Computed values

As, (11-20) film, about 10 Å thick, with Sb for the outermost As / hybrid DFT (HSE06) / VBM depth below vacuum: 4.12 eV
ε-GaTe in P-6m2, Br substituting for Te (site 1 of 2), 1 in 16 / r2SCAN+D3(BJ) / unit cell dimension a: 4.073 angstrom / unit-cell edge length c: 16.85 angstrom / ⟨dNN⟩ (dopant site, 3-fold coordination): 2.716 angstrom / lattice volume change on a per-atom basis: 0.079 %
orthorhombic N6Nb5Ta in Pmm2, no. 25, neutral N vacancy defect (site 1 of 4), 24-atom cell / DFT-PBEsol / average outward displacement of the defect's nearest neighbors: 0.014 angstrom / max. displacement of host atoms: 0.030 angstrom
Mn3Ge in Pm-3m, (111) surface, 6.2 Å film / DFT-PBEsol / E_surf: 2.10 J m⁻²
rhombohedral CdCl2 in R-3m, no. 166, 2D form, 1 layer / DFT (LDA) / VBM depth below vacuum: 8.12 eV
Ba2SrHf2TiO9 in Cmmm / HSEsol / theoretical bandgap energy: 3.98 eV
Na3Bi in Fm-3m, (110) surface, 5.4 Å film / DFT-PBEsol (remark: doubtful: the gap is so narrow that the bands may be crossed or inverted) / theoretical min. direct gap: 0.065 eV; vs measured: Na3Bi (6-layer polytype, P63/mmc): band gap 0.07 eV (film, 3 layers, 4.5 K, scanning tunnelling spectroscopy)
tetragonal BrClRb2(110) in P4/mmm, no. 123, 11.6 Å film / DFT-PBE / theoretical min. direct gap: 3.857 eV